Experimentally, FeSi2 (Cmce) has a work function of 4.7 eV (film, ultraviolet photoelectron spectroscopy). We ran r2SCAN+rVV10 on iron disilicide (110) [Fm-3m, cubic] (film 5.7 angstroms in thickness) and found that its work function is 4.90 eV.
We ran HISS on a film, in (10-10) orientation, of Ti3Ni3GeSi2 (ca. 10 Å thick, in the ordered crystal's own setting, outermost Si sites occupied by Pb) and found that its work function is 3.93 eV.
When the (101) surface of Y3Ru2In [P4/mmm] (9.8 Å film) is calculated with EV93, the work function is 3.12 eV.
We ran DFT-r2SCAN on the (100) surface of Ba2In3Bi2 [C2/m] (17.3 Å film) and found that its work function is 3.43 eV.
We ran r2SCAN+SOC on Ca3Pt4Si2 (010) [C2/m, monoclinic] (film 4.2 angstroms in thickness) and found that its work function is 3.31 eV.
We ran DFT-HSE06 on a neutral Te-on-Br antisite in a sheet of RhTeBr (36-atom cell) (remark: doubtful) and found that its work function is 5.77 eV.
We ran HISS on Y2ScRh3 (100) [Cmmm, orthorhombic] (film 9.4 angstroms in thickness) and found that its work function is 3.71 eV.
When Pd7Al3 (110) [C2/m, monoclinic] (film 15.4 angstroms in thickness) is calculated with r2SCAN+D3(BJ), the work function is 4.59 eV.